DFT results

Task: estimate the MACE-MPA-0 (machine-learned potential) result for Ta$_{2}$CSi in Pmn2$_{1}$, #31 (remark: without LO-TO splitting).
Answer: top optical phonon 546 cm⁻¹

In experiments on unstrained BaTiO3 (R3m), the highest zone-centre phonon is 522 cm⁻¹ (single crystal, Raman scattering).
Q: What does PBEsol give for rhombohedral BaTiO3 in R3m (+0.8% biaxial strain in the (11-20) plane) (remark: without LO-TO splitting)?
A: The top optical phonon is 526 cm⁻¹.

Q: What does HSE06 give for YB$_{6}$ in Pm$\bar{3}$m, #221 (remark: without LO-TO splitting)?
A: The top optical phonon is 1370 cm⁻¹.

As measured, unstrained SnS2 (P-3m1) has a highest zone-centre phonon of 339 cm⁻¹ (single crystal, room-temperature far-infrared reflectivity).
Task: estimate the r²SCAN+D3(BJ) result for 4H-SnS2 in P63mc (+1.8% shear strain between [0001] and [1-100]) (remark: without LO-TO splitting).
Answer: top optical phonon 363 cm⁻¹

Q: What does r2SCAN give for CsCo$_{2}$P$_{2}$ in I4/mmm, #139 (+1.6% [001] uniaxial strain) (remark: without LO-TO splitting)?
A: The top optical phonon is 391 cm⁻¹.

Q: What does LDA give for RbCdP in P-6m2 (remark: without LO-TO splitting)?
A: The top optical phonon is 301 cm⁻¹.

Q: What does r²SCAN+D3(BJ) give for Cs$_{2}$La$_{2}$SSe$_{3}$ in P3m1, #156 (+1.5% (0001) biaxial strain) (remark: without LO-TO splitting)?
A: The top optical phonon is 229 cm⁻¹.

Q: What does r2SCAN give for LiLu$_{2}$NbO$_{6}$ in R3, #146 (lattice parameters set to LiSc$_{2}$NbO$_{6}$ values) (remark: without LO-TO splitting)?
A: The top optical phonon is 759 cm⁻¹.

Q: What does r2SCAN give for Ba2TiPdO6 in Fm-3m (remark: without LO-TO splitting)?
A: The top optical phonon is 719 cm⁻¹.

Task: estimate the r²SCAN+rVV10 result for TiSTe in P3m1, #156 (remark: without LO-TO splitting).
Answer: top optical phonon 355 cm⁻¹

Q: What does PBEsol give for CaGe$_{4}$O$_{9}$ in C2, #5 (+1% (010) biaxial strain) (remark: without LO-TO splitting)?
A: The top optical phonon is 857 cm⁻¹.

Q: What does HSE12 give for Ba5In in P4/mmm (-2.4% biaxial strain in the (100) plane) (remark: without LO-TO splitting)?
A: The top optical phonon is 84 cm⁻¹.

Q: What does LDA give for trigonal K2AgIrCl6 in P-3m1, No. 164 (+1% uniaxial strain along [1-100]) (remark: without LO-TO splitting)?
A: The top optical phonon is 335 cm⁻¹.

Q: What does GFN1-xTB (tight binding) give for SnSi$_{3}$ in P$\bar{4}$m2, #115 (2 GPa) (remark: without LO-TO splitting)?
A: The top optical phonon is 477 cm⁻¹.

Q: What does PBEsol give for MgNi$_{4}$Sb in F$\bar{4}$3m, #216 (remark: without LO-TO splitting)?
A: The top optical phonon is 357 cm⁻¹.

Task: estimate the r2SCAN result for trigonal Mg2EuAs2 in P-3m1, No. 164 (remark: without LO-TO splitting).
Answer: top optical phonon 273 cm⁻¹

Q: What does HISS give for Ni$_{2}$B in I4/mcm, #140 (-2.4% [001] uniaxial strain) (remark: without LO-TO splitting)?
A: The top optical phonon is 468 cm⁻¹.

Task: estimate the SevenNet-0 (machine-learned potential) result for ZrTiP2O in C2/m (remark: without LO-TO splitting).
Answer: top optical phonon 588 cm⁻¹

Q: What does r2SCAN give for MgScGaO4 in Imma (remark: without LO-TO splitting)?
A: The top optical phonon is 711 cm⁻¹.

Experiment gives unstrained ZnSe (zinc blende, F-43m) a highest zone-centre phonon of 205 cm⁻¹ (powder, 300 K, Raman scattering).
Q: What does HSE06 give for rocksalt ZnSe (+3% (001) biaxial strain) (remark: without LO-TO splitting)?
A: The top optical phonon is 111 cm⁻¹.

Task: estimate the PBEsol result for Cd$_{4}$SeTe$_{3}$ in I$\bar{4}$2m, #121 (remark: without LO-TO splitting).
Answer: top optical phonon 173 cm⁻¹

Q: What does MACE-MPA-0 (machine-learned potential) give for Ti$_{2}$Pt$_{2}$NiCuAl$_{2}$ in P$\bar{4}$m2, #115 (remark: without LO-TO splitting)?
A: The top optical phonon is 297 cm⁻¹.

Q: What does PET-MAD-S 1.6 (machine-learned potential) give for MgHfCu4 in F-43m (remark: without LO-TO splitting)?
A: The top optical phonon is 320 cm⁻¹.

Q: What does PBEsol give for KLaO2 in R-3m (at 7.5 GPa) (remark: without LO-TO splitting)?
A: The top optical phonon is 443 cm⁻¹.

Q: What does PBEsol give for Ir$_{5}$Si in Cmmm, #65 (remark: without LO-TO splitting)?
A: The top optical phonon is 252 cm⁻¹.

Task: estimate the PBEsol result for Rb2HOBr in P21/m (+0.5% uniaxial strain along [001]) (remark: without LO-TO splitting).
Answer: top optical phonon 3639 cm⁻¹

Q: What does HSE06 give for TaRu5 in Cmmm (on the lattice of TaNi5) (remark: without LO-TO splitting)?
A: The top optical phonon is 350 cm⁻¹.

Task: estimate the r2SCAN result for Ga3AsSb2 in P3m1 (remark: without LO-TO splitting).
Answer: top optical phonon 252 cm⁻¹

Q: What does PBEsol give for BaSrTe$_{2}$ in R3m, #160 (remark: without LO-TO splitting)?
A: The top optical phonon is 141 cm⁻¹.

Task: estimate the PET-MAD-S 1.6 (machine-learned potential) result for Hg$_{3}$Mg$_{5}$S$_{5}$Se$_{3}$ in P3m1, #156 (remark: without LO-TO splitting).
Answer: top optical phonon 381 cm⁻¹

Task: estimate the r2SCAN result for Be$_{2}$CdHgSe$_{4}$ in I$\bar{4}$, #82 (remark: without LO-TO splitting).
Answer: top optical phonon 487 cm⁻¹

Q: What does PBEsol+SOC give for SrAl$_{2}$S$_{4}$ in I422, #97 (lattice parameters set to BaAl$_{2}$S$_{4}$ values) (remark: without LO-TO splitting)?
A: The top optical phonon is 498 cm⁻¹.